CuAsO4 in I-4 was studied in r²SCANh, where its calculated E_g^dir equals 2.074 eV.
Within PET-MAD-S 1.6 (machine-learned potential), FrRb2Ag3As2 in R-3m, rhombohedral is found to have a volume per atom of 31.8 Å³ per atom.
Within PBEsol, NaSrGaF6 in P312 is found to have a min. optical phonon freq. at Γ (imag. as negative) of 55.80 cm⁻¹, an average high-frequency dielectric constant of 2.089, a zero-frequency electronic refractive index (directional average) of 1.445 and an optical anisotropy Δn (n_e − n_o) of -0.001.
Y3PtNi2 in P4/mmm was studied in HSE06, where its N(E) within ~0.2 eV of E_F equals 0.512 states/eV per atom, its shear modulus (VRH average) equals 39.43 GPa, its Hill Young's modulus E_H equals 103.8 GPa, its elastic stiffness constant C11 equals 164.4 GPa, its elastic stiffness constant C12 equals 57.65 GPa and its elastic stiffness constant C13 equals 59.46 GPa.
LiVOsPb in F-43m was studied in vdW-DF-cx, where its min. optical phonon freq. at Γ (imag. as negative) equals 156.5 cm⁻¹.
Within HSE06, CsRbGeCl4 in I4mm, tetragonal (+2% uniaxial strain along [110]) is found to have a calculated E_g^dir of 2.318 eV, a strain energy of 0.895 meV per atom and an applied uniaxial stress (σ > 0 for tension) of 0.421 GPa.
Within rVV10, Pd6GeSi2 in P-62m, hexagonal is found to have a volume per atom of 15.1 Å³ per atom.
V8Pd in I4/mmm (at 1.5 GPa) was studied in r²SCAN, where its N(E) within ~0.2 eV of E_F equals 0.997 states/eV per atom.
P in Amm2 (-1% biaxial strain in the (001) plane) was studied in PBEsol on HSE06 bands with spin–orbit coupling, where its 300 K electron mobility averaged over x, y and z equals 173.5 cm²/Vs, its electron mobility at 300 K averaged over directions in the strained plane equals 181.8 cm²/Vs, its cross-plane electron mobility (normal to the strained plane, 300 K) equals 157.0 cm²/Vs, its isotropically averaged hole mobility (T = 300 K) equals 114.7 cm²/Vs, its 300 K average hole mobility in the plane of the applied strain equals 97.20 cm²/Vs and its component of the hole mobility tensor normal to the strained plane at 300 K equals 149.6 cm²/Vs. Experimentally, unstrained P (Cmce) has an electron mobility of 220 cm²/(V s) (polycrystal, 295 K, Hall mobility, Hall effect). Experimentally, unstrained P (black, Cmce) has a hole mobility of 400 cm²/(V s) (polycrystal, 300 K, Hall mobility).
Hg3Be5S5Se3 in P3m1 was studied in r²SCAN, where its formation enthalpy equals -0.64 eV/atom.
Within PET-OMAD-S (machine-learned potential), TiW2C2 in Immm, orthorhombic is found to have a shear modulus (VRH average) of 121.3 GPa, a Hill Young's modulus E_H of 308.1 GPa, a ν_VRH of 0.270, a polycrystalline longitudinal sound velocity of 5.553 km s⁻¹, a v_t (polycrystal) of 3.115 km s⁻¹ and an elastic-constant Debye temperature T_D of 454.9 K.
Within OFR2, chromium diarsenide in C2/m, monoclinic (+1.5% uniaxial strain along [001]) is found to have a N(E) within ~0.2 eV of E_F of 0.390 states/eV per atom, a strain energy of 2.057 meV per atom and an applied uniaxial stress (σ > 0 for tension) of 3.256 GPa.
Sr6S5Se in C2/m, monoclinic (+1.5% biaxial strain in the (001) plane) was studied in r²SCAN+D3(BJ)-ATM, where its calculated E_g^dir equals 3.238 eV.
Within HSE06, ordered Cd0.4Zn0.6O in Cm, monoclinic (+2.4% uniaxial strain along [100], other dimensions held) is found to have an average nearest-neighbor distance ⟨d_NN⟩ of 2.035 angstrom, a shortest Zn nearest-neighbour distance of 1.979 angstrom and a longest Zn–X distance (X = first-shell neighbor) of 2.018 angstrom.
Pb5SnS2Te4 in Pm, monoclinic (-3.6% biaxial strain in the (100) plane, other dimensions held) was studied in PET-OMAD-S (machine-learned potential), where its min. optical phonon freq. at Γ (imag. as negative) equals 28.53 cm⁻¹.
Within r²SCAN, BaS3 in Cmcm is found to have a ρ of 3.183 g/cm³, an average nearest-neighbor distance ⟨d_NN⟩ of 2.338 angstrom, a unit-cell parameter a of 7.951 angstrom, a lattice parameter b of 10.46 angstrom, a c-axis lattice parameter of 5.860 angstrom and an average distance from the S site to its first coordination shell of 2.073 angstrom. Experiment gives BaS3 (P-421m) a density of 3.94 g/cm³.